Computed values

1. alpha-ScO(OH) (space group No. 62), temperature: 300, bands: hse06, doping: 19: Boltzmann transport with scattering in proportion to the density of states (r2SCAN's bands fitted to HSE06's, with spin-orbit coupling) Seebeck coefficient with 10¹⁹ electrons per cm³ at 300 K, with scattering in proportion to the density of states -414 μV/K, Seebeck coefficient with 10¹⁹ holes per cm³ at 300 K, with scattering in proportion to the density of states 373 μV/K
2. NiPdSn2 (space group No. 26): r2SCAN density 9.21 g/cm³, energy above competing phases 42 meV/atom, cohesive energy 4.13 eV/atom, states at Fermi level 0.29 per eV per atom
3. Sc3Ni2Zn3 (space group No. 189): anisotropic Eliashberg theory in r2SCAN superconducting temperature by anisotropic Eliashberg theory in r2SCAN 3.2 K
4. Ag2GeTe2Se (space group No. 44): Meep, on r2SCAN+rVV10 wire-grid extinction ratio at 365 nm 17.7 dB, wire-grid transmittance at 365 nm 71 %
5. Sr2ZnAl7 (space group No. 115): r2SCAN resistivity at 300 K of a square wire 8 nm wide in r2SCAN, with any correction for spin-orbit coupling 34.3 μΩ cm, Drude lifetime of the electrons at 300 K in r2SCAN, with any correction for spin-orbit coupling 15.3 fs, phonon-limited resistivity at 77 K by Ziman's formula in r2SCAN, with any correction for spin-orbit coupling 2.82 μΩ cm, plasma energy in r2SCAN, with any correction for spin-orbit coupling 4.17 eV, rise of the phonon-limited resistivity with temperature at 300 K in r2SCAN, with any correction for spin-orbit coupling 0.370 % per K, ratio of the highest to the lowest resistivity by direction in r2SCAN, with any correction for spin-orbit coupling 6.59
6. Fe5Ni7 (space group No. 12): r2SCAN+DMFT at 600 K with a fixed double counting daylight transmittance of a metal's 10 nm film by DMFT 23 %, paramagnet's gap in DMFT's optics 0.0 eV, weight of the conductivity under 0.5 eV by DMFT, as a share of the bands' 71 %, absorption coefficient at 5000 nm by DMFT 35.3 per μm, reflectance at 5000 nm by DMFT 87 %, solar absorptance of a flat surface by DMFT 28.3 %
7. Y4Ti3O12 (space group No. 1): r2SCAN electronic permittivity by r2SCAN 4.68
8. YPtAl (space group No. 62): r2SCAN, intrinsic part, bands filled at 300 K spin Hall conductivity in r2SCAN with the spin along its own flow 176 ħ/e S/cm, spin Hall conductivity in r2SCAN 292 ħ/e S/cm
9. Ba2CuUO6 (space group No. 87): HSE06 theoretical band gap 3.16 eV
10. Zr4Ga5 (space group No. 139): r2SCAN volume 18.9 Å³ per atom
11. LiPdAl2 (space group No. 225): r2SCAN phonon-limited resistivity at 300 K along the best direction in r2SCAN, with any correction for spin-orbit coupling 5.80 μΩ cm
12. (10-12) BiMn2O6 surface (space group No. 162): r2SCAN surface energy 0.69 J/m²
13. Cu2ZnSnSe2S2 (space group No. 42): r2SCAN volume 21.4 Å³ per atom
14. Ag2PdO2 (space group No. 71): phonons at Γ and the response to a field (r2SCAN) static permittivity, as AMSET was given it 22.7, polar phonon's effective energy 18 meV
15. Cu2ZnSiTe2Se2 (space group No. 5): r2SCAN lattice thermal conductivity along a at 300 K by the Boltzmann equation in r2SCAN 5.54 W/(m K), lattice thermal conductivity along b at 300 K by the Boltzmann equation in r2SCAN 5.96 W/(m K), lattice thermal conductivity along c at 300 K by the Boltzmann equation in r2SCAN 6.04 W/(m K), free path beyond which half of the heat is carried at 300 K by the Boltzmann equation in r2SCAN 126.1 nm, mean lattice thermal conductivity with one isotope of each element at 300 K by the Boltzmann equation in r2SCAN 5.83 W/(m K), share of the heat-carrying phonons' scattering that is by four-phonon collisions at 300 K by the Boltzmann equation in r2SCAN 12.3 %
16. Sc2AgSi2 (space group No. 127): r2SCAN London penetration depth without defects in r2SCAN, with any correction for spin-orbit coupling 63 nm, coherence length without defects in r2SCAN, with any correction for spin-orbit coupling 1019 nm, product of λ and the phonons' mean square energy in r2SCAN, with any correction for spin-orbit coupling 299 meV², logarithmic mean energy of the phonons that couple in r2SCAN, with any correction for spin-orbit coupling 19.8 meV
17. Na2HgSnSe4 (space group No. 82), carriers: electrons: HSE06 least vertical distance from the electrons' band to the next, near its edge, in HSE06 1.82 eV, least vertical distance from the electrons' band to the next, near its edge, in HSE06, up to 5 eV 1.82 eV
18. Dy3SbO3 (space group No. 12): HSE06 (remark: 4f levels left out) theoretical band gap 0.95 eV
19. KAg2AsO4 (space group No. 121), gap: HSE06, wavelength: 589, thickness: 500: an independent-particle absorption spectrum (r2SCAN, shifted to HSE06's gap) theoretical height of the onset of absorption above the band gap 1.01 eV, refractive index at 589 nm 1.93, birefringence at 589 nm 0.037
20. SbTe2 (space group P-3m1): r2SCAN+rVV10 plasma frequency along a 4.87 eV, plasma frequency along b 4.87 eV, plasma frequency along c 4.93 eV, highest plasma frequency of any direction 4.93 eV
21. CaBeSe2 (space group Fdd2): r2SCAN formation energy -1.47 eV per atom
22. CuC2NH5I (space group No. 15): HSE06+D3 theoretical least direct gap 3.85 eV, density 3.39 g/cm³, energy above competing phases 149 meV/atom
23. K2GeAs2 (space group No. 72): r2SCAN volume 30.9 Å³ per atom [expt.: volume = 30.58 Å³/atom (diffraction)]
24. half-Heusler TiPtSn (space group F-43m), interstitial Pt: the study of a defect (r2SCAN, against HSE06's band edges) defect's formation energy in mid-gap, under the growth that favours it 1.92 eV, interstitial's formation energy in mid-gap, from its element 1.23 eV
25. SrCu2GeS4 (space group No. 121): strained cells' stresses (r2SCAN+rVV10) longitudinal modulus, as AMSET was given it 93 GPa
26. BaCrF7 (space group P21/c): r2SCAN bulk modulus 15 GPa
27. ScCo3C (space group Pm-3m): r2SCAN formation energy -0.17 eV per atom
28. Na2CrF4 (space group No. 14): Boltzmann equation in the hybrid HSE06 mean width of the phonons, as a share of their frequency, at 300 K by the Boltzmann equation in HSE06 8.93 %
29. AlTa2O6 (space group No. 136), gap: G0W0: r2SCAN with the gap of VASP's G0W0@r2SCAN, with independent particles highest principal long-wave refractive index 2.77, energy of the single oscillator that stands for its dispersion 3.4 eV
30. A15 Mo3Os: r2SCAN bulk modulus 306 GPa
31. Ba8Mn8O21 (space group No. 6): r2SCAN+U formation energy -2.56 eV per atom
32. karrooite (MgTi2O5) (space group Cmcm): the RPA on the bulk modulus (on r2SCAN's orbitals) bulk modulus by the RPA 181 GPa [expt.: bulk modulus = 158 GPa (karrooite (pseudobrookite type), disordered cations, K' fixed at 4, high-pressure X-ray diffraction)]